Calculated properties

We ran DD-RSH-CAM on LaNa2CsI6 in No. 146 and found that its calculated electronic band gap is 5.75 eV.

When GeHf2C3 in No. 156 is calculated with B3PW91, the calculated electronic band gap is 1.73 eV.

We ran HSE12 on NiPdAg3 in No. 10 and found that its net magnetization is 0.21 μB/atom.

When Al2O3 in No. 148 is calculated with DFT-PBEsol, the Voigt–Reuss–Hill shear modulus is 132.0 GPa, the modulus of elasticity (Hill average) is 324.2 GPa, the C11 is 461.6 GPa, the C12 is 128.0 GPa and the C13 is 75.68 GPa. Experiment gives Al2O3 (R-3c) a Young's modulus of 379 GPa (ceramic, 99.5% alumina). Experiment gives Al2O3 (phase not stated) a shear modulus of 152 GPa (ceramic, 298 K, 99.5% pure).

We ran DFT-PBEsol on Sn2Co3Ge2 in No. 71 and found that its formation enthalpy is -0.04 eV/atom.

We ran DFT-PBEsol on Cu4Ti3 in No. 139 (+1% (001) biaxial strain) (remark: without LO-TO splitting) and found that its ω_max(Γ) is 318 1/cm.

When PtCuF6 in No. 148 (-2% [0001] uniaxial strain) is calculated with DFT-r2SCAN, the volume is 12.1 Å^3/atom. Experimentally, unstrained PtCuF6 (P-1) has a volume of 12.28 Å³/atom (diffraction).

When InZr2S4 in No. 10 is calculated with DFT-r2SCAN, the density of electronic states g(E) within roughly 0.2 eV on either side of the Fermi level is 0.356 states/eV per atom.

When Sc2CuGa3 in P3m1 is calculated with PET-OMat-S (machine-learned potential), the softest optical mode frequency at q = 0 (negative if unstable) is 116.0 1/cm.

We ran DFT-HSE06 on Pb2F2ClBr in No. 99 and found that its calculated electronic band gap is 4.07 eV.

When rock-salt InSe (+3% [001] uniaxial strain) is calculated with DFT (LDA), the volume is 24.2 Å^3/atom.

We ran PET-OMat-S (machine-learned potential) on CdFe2Y3 in No. 123 and found that its C44 is 22.22 GPa, its Voigt-Reuss-Hill Poisson ratio ν_VRH is 0.284, its longitudinal sound velocity vl (polycrystalline) is 3.547 km s⁻¹, its polycrystalline shear wave velocity is 1.949 km s⁻¹ and its Debye temperature (elastic) is 232.6 K.

We ran DFT-r2SCAN on Ca4TeSe3 in R-3m and found that its formation enthalpy is -2.21 eV/atom.

We ran PET-OMat-S (machine-learned potential) on GaPtRh2 in No. 123 (remark: without LO-TO splitting) and found that its ω_max(Γ) is 212 1/cm.

When InLu2S in No. 166 is calculated with DFT-HSE06, the softest optical mode frequency at q = 0 (negative if unstable) is 88.32 1/cm.

When Sb2SnSe5 in P1 (-0.8% biaxial strain in the (001) plane) is calculated with evGW@r2SCAN, the calculated minimum direct band gap is 2.734 eV.

When K2LiAlH6 in Fm-3m (-0.8% biaxial strain in the (001) plane) is calculated with r2SCAN+D3(BJ)-ATM, the static relative permittivity is 8.4.

We ran PET-OMat-S (machine-learned potential) on Zn2Au2SrMg in No. 164 and found that its Voigt–Reuss–Hill shear modulus is 23.11 GPa, its modulus of elasticity (Hill average) is 60.86 GPa, its C11 is 110.9 GPa, its C12 is 58.43 GPa, its C13 is 32.91 GPa and its C33 is 61.83 GPa.

When FrBaF3 in R3c is calculated with r2SCAN+SOC, the volume is 25.3 Å^3/atom.

We ran rev-vdW-DF2 on IrBaGe3 in No. 42 and found that its density of electronic states g(E) within roughly 0.4 eV on either side of the Fermi level is 0.408 states/eV per atom.

We ran PET-OMAD-S (machine-learned potential) on YGe3 in No. 221 and found that its longitudinal sound velocity vl (polycrystalline) is 4.307 km s⁻¹, its polycrystalline shear wave velocity is 2.205 km s⁻¹ and its Debye temperature (elastic) is 274.4 K.

We ran AM05 on InY3N in No. 221 (biaxially strained by +2.25% in the (001) plane, cell otherwise fixed) and found that its calculated electronic band gap is 0.00 eV.

When LaAgMgGa4 in P4/mmm is calculated with r2SCAN+rVV10, the density of electronic states g(E) within roughly 0.2 eV on either side of the Fermi level is 0.420 states/eV per atom.

When Y3Lu5O4 in C2 is calculated with DFT-PBEsol, the density of electronic states g(E) within roughly 0.4 eV on either side of the Fermi level is 0.641 states/eV per atom, the Voigt–Reuss–Hill shear modulus is 56.02 GPa, the modulus of elasticity (Hill average) is 141.2 GPa, the Voigt-Reuss-Hill Poisson ratio ν_VRH is 0.260, the longitudinal sound velocity vl (polycrystalline) is 4.361 km s⁻¹ and the polycrystalline shear wave velocity is 2.483 km s⁻¹.